1. cubic Ni (Fm-3m): LDA average volume per atom 10 Å³ per atom [measured: volume 10.94 Å³/atom (293 K, diffraction)]
2. ordered Hg0.5Zn0.5F2, (100) thin film, approximately 10 Å in thickness, {110}-oriented with respect to the parent tetragonal axes: LDA a-axis lattice constant 3.267 Å, lattice parameter b 7.067 Å, avg. NN distance r_NN 2.047 Å, thickness t measured between outermost atomic centres 9.389 Å